1. trigonal Te, ε_[112̄0] = +1%, uniaxial: PBE+D3(BJ) (remark: without LO-TO splitting) highest Γ-point phonon frequency 127 1/cm; vs measured: unstrained Te (crystalline tellurium (helical chains), P3121): highest zone-centre phonon = 144 cm⁻¹ (Raman spectroscopy)
2. hexagonal RbVCl₃ (P6₃/mmc), +0.75% isotropic strain within the (0001) plane: DFT (PBE) (remark: doubtful: the run may have ended in a false, metastable or unconverged electronic or spin state; without LO-TO splitting) highest Γ-point phonon frequency 265 1/cm
3. cubic Ge₅C₃ (P4̄3m), ε_[001] = +2%, uniaxial: DFT (LDA) (remark: without LO-TO splitting) highest Γ-point phonon frequency 620 1/cm
4. tetragonal MgGePb₂N₄ (I4̄): PET-MAD-S 1.6 (machine-learned potential) (remark: without LO-TO splitting) highest Γ-point phonon frequency 692 1/cm
5. tetragonal NaAgSe (I4/mmm): DFT (PBE) (remark: without LO-TO splitting) highest Γ-point phonon frequency 237 1/cm
6. tetragonal CSi₃ (P4̄m2): DFT (PBEsol) (remark: without LO-TO splitting) highest Γ-point phonon frequency 626 1/cm
7. HfOS (P213): PET-MAD-S 1.6 (machine-learned potential) (remark: without LO-TO splitting) highest Γ-point phonon frequency 601 1/cm
8. orthorhombic Cs₂PbCdBr₆ (Pmm2): DFT (LDA) (remark: without LO-TO splitting) highest Γ-point phonon frequency 187 1/cm